Simulation summary

Q: What does r2SCAN give for aluminum monoxycarbide (P$\bar{4}$m2) (-1% biaxial strain in the (001) plane)?
A: The E$_{strain}$ is 1.793 meV/atom and the mean in-plane stress (negative in compression) is -2.528 GPa.

Q: What does HSE06 give for InGaBAlP4 (Pm)?
A: The formation energy per atom is -0.27 eV atom⁻¹.

Q: What does PET-OMat-S (machine-learned potential) give for stannite copper zinc tin sulfide?
A: The isotropic average of the lattice thermal conductivity tensor at room temperature is 8.601 W/m-K, the lattice thermal conductivity κ$_⊥$ (normal to c) at room temperature is 9.083 W/m-K, the phonon thermal conductivity along the c-axis at room temperature is 7.636 W/m-K and the mean phonon thermal conductivity κ$_{ph}$ at room temperature, excluding phonon-isotope scattering is 8.702 W/m-K.
As measured, it has a thermal conductivity of 3 W/(m K) (300 K, measured total conductivity of a poor electrical conductor).

Task: estimate the PBEsol result for TiV5Al2C4 (P3m1) (remark: without LO-TO splitting).
Answer: ω$_{max}$(Γ) 716 cm^-1

Q: What does r2SCAN give for HgIn2Te2Se2 (P2)?
A: The formation energy per atom is -0.49 eV atom⁻¹.

Task: estimate the optB88-vdW result for HfFe$_2$Pd$_9$ (P$\bar{3}$m1) (remark: not the ground state).
Answer: total magnetic moment per atom 0.69 μB per atom

Task: estimate the PBEsol result for Nb$_2$Ni$_3$ (Immm) (on the lattice of Nb2Pt3).
Answer: minimum optical phonon frequency ω$_{min}$ at the Γ point (imaginary modes negative) 62.39 cm^-1

Task: estimate the HISS result for Rb2AuH5 (I4mm).
Answer: theoretical E$_g$^dir 2.859 eV

Task: estimate the r2SCAN result for ordered Mg$_{0.75}$Cd$_{0.25}$Te (P$\bar{4}$3m).
Answer: a-axis length 6.488 Å, ρ$_{calc}$ 4.231 g cm⁻³, mean nearest-neighbor separation 2.804 Å and mean Te–neighbor distance (4 nearest neighbors) 2.809 Å

Task: estimate the AM05 result for In$_7$As$_5$Sb$_2$ (I$\bar{4}$m2).
Answer: theoretical E$_{gap}$ 0.00 eV

Task: estimate the MACE-MPA-0 (machine-learned potential) result for Ta$_2$Ti$_2$CN$_3$ (P3m1).
Answer: minimum optical phonon frequency ω$_{min}$ at the Γ point (imaginary modes negative) 76.80 cm^-1

Q: What does PET-OMat-S (machine-learned potential) give for ZrAl2Mn3 (P4/mmm) (remark: doubtful: it relaxed to a cell whose proportions differ from the given one's by over 8%)?
A: The formation energy per atom is -0.19 eV atom⁻¹.